DFT results

Na2 Pt1 (space group #194)
functional: DFT (PBE)
calculated band gap: 0.0 eV

GaAlBN3 (space group P3m1)
functional: DFT (PBE)
average electron effective mass: 0.40 mₑ

Ag3 Co1 (space group #25), uniaxial [100] strain of -1.5%
functional: DFT (PBEsol)
mean density of states in a window of roughly ±0.2 eV centred on EF: 0.962 states/eV per atom
electron spin polarization in an energy window around EF: -69.32 %
highest spin magnetic moment among all atomic sites: 1.724 μ_B
E_strained − E_unstrained: 1.774 meV atom⁻¹
uniaxial tensile stress (negative in compression): -2.717 GPa

As3 Ga1 In2 (space group #44), +6.75% shear deformation between [001] and [100]
functional: r2SCAN meta-GGA
E_strained − E_unstrained: 16.42 meV atom⁻¹
stress in shear: 2.926 GPa

Sn2Si3CGe4 (space group Imm2), -1% biaxial strain in the (001) plane
functional: r2SCAN meta-GGA
cell parameter a: 3.840 Å
cell parameter along the b axis: 3.898 Å
unit cell dimension c: 28.22 Å
mass density: 4.907 g/cc
mean nearest-neighbour distance: 2.350 Å
shortest C–X distance (X in the first shell): 2.115 Å

bismuth manganite (BiMnO3) (space group #12)
functional: r2SCAN+rVV10
magnetic moment per atom: 0.0 μ_B/atom
lab value: BiMnO3 (monoclinic distorted perovskite, C2/c): saturation moment per atom 0.784 μB (magnetization)

S2 Se2 Sn1 Ti1 (space group #156)
functional: B3LYP
remark: doubtful: the step to a band edge, which was taken from another method's bands, may not hold here
calculated minimum direct band gap: 1.421 eV

Co2 Cr1 Sb2 Ti1 (space group #160)
functional: DFT (PBEsol)
mean density of states in a window of roughly ±0.2 eV centred on EF: 0.558 states/eV per atom
electron spin polarization in an energy window around EF: 99.96 %
highest spin magnetic moment among all atomic sites: 2.431 μ_B